In the lab, Fe0.5Cr0.5 (alloy, Im-3m) shows a saturation moment per atom of 0.93 μB (saturation magnetisation at 0 K). GGA-PBEsol predicts that CrFe (space group P4/nmm, tetragonal) (superlattice with a 2 + 2 repeat) (remark: not the ground state) has a magnetic moment of 0.9 Bohr magnetons per atom.
rev-vdW-DF2 predicts that a freestanding sheet of CoO2 (2L, parallel orientation, O eclipsing O) has a magnetic moment of 0.3 Bohr magnetons per atom.
GGA-PBE predicts that SbAsFeGaO6 (space group R3, rhombohedral) (superlattice with a 1 + 1 repeat) (remark: not the ground state) has a magnetic moment of 0.5 Bohr magnetons per atom.
PBE+rVV10L+U predicts that Sb2FeGaO6 (space group R3, rhombohedral) (remark: not the ground state) has a magnetic moment of 0.5 Bohr magnetons per atom.
RPBE predicts that Hf3Ta3Ti2 (space group Pmmm) (1 + 1 superlattice) has a magnetic moment of 0.2 Bohr magnetons per atom.
GGA-PBEsol gives CeYCu4Si2Ge2 (space group P4mm, tetragonal) (superlattice with a 1 + 1 repeat) a magnetic moment of 0.0 Bohr magnetons per atom.
PBE0 gives GdYO3 (space group P3m1) a magnetic moment of 1.4 Bohr magnetons per atom.
GGA-PBE predicts that NbVO4 (space group Cmmm) (1 + 1 superlattice) has a magnetic moment of 0.3 Bohr magnetons per atom.